First-principles data

* Ca₃PCl₃ perovskite, biaxial ε_∥ = -3%, (001) plane: DFT (LDA) volume 23.4 Å³/atom [experimental value: unstrained Ca3PCl3 (Pm-3m): volume = 26.22 Å³/atom (diffraction)]
* MgZn3O4 (space group Cm): DFT (PBE) volume 12.3 Å³/atom
* zinc blende BP: rSCAN volume 11.6 Å³/atom [experimental value: volume = 11.77 Å³/atom (diffraction)]
* cubic ZnS, P = 1.5 GPa: r²SCAN+D3(BJ) volume 18.8 Å³/atom [experimental value: ZnS (F-43m) at ambient pressure: volume = 19.78 Å³/atom (diffraction)]
* trigonal BeCl₂ (space group P3₁21): DFT (PBE) volume 21.9 Å³/atom [experimental value: BeCl2 (Ibam): volume = 22.58 Å³/atom (diffraction)]
* rock-salt YAs (space group Fm-3m): DFT (PBEsol) volume 23.8 Å³/atom [experimental value: volume = 24.21 Å³/atom (diffraction)]
* hexagonal MgMoN₂ (space group P6₃/mmc), P = 8 GPa: PET-OMat-S (machine-learned potential) volume 9.5 Å³/atom [experimental value: MgMoN2 (P63/mmc) at ambient pressure: volume = 9.68 Å³/atom (298 K, diffraction)]
* tetragonal IrAl₂ (space group P4/mmm): DFT (PBE) volume 17.4 Å³/atom
* cubic Na₂Te (space group Fm-3m): DFT (LDA) volume 30.0 Å³/atom [experimental value: volume = 32.42 Å³/atom (diffraction)]
* NaReO4 (space group I41/a): DFT (PBEsol) volume 13.9 Å³/atom
* tetragonal ordered Mg₀.₇₅Zn₀.₂₅O (space group P4/mmm), biaxial ε_∥ = -0.8%, (001) plane: PET-MAD-S 1.6 (machine-learned potential) volume 9.3 Å³/atom
* gamma2′-AuCd: AM05 volume 18.4 Å³/atom [experimental value: volume = 18.27 Å³/atom (diffraction)]
* IrCu (space group P-6m2): DFT (r2SCAN) volume 13.2 Å³/atom
* 3R-AgRhO₂: DFT (PBEsol) volume 12.5 Å³/atom
* 6H-SiC, initial symmetry P63mc: GFN1-xTB (tight binding) volume 11.3 Å³/atom [experimental value: volume = 10.36 Å³/atom (6-layer polytype, diffraction)]
* InN: RPBE volume 16.7 Å³/atom [experimental value: volume = 15.39 Å³/atom (diffraction)]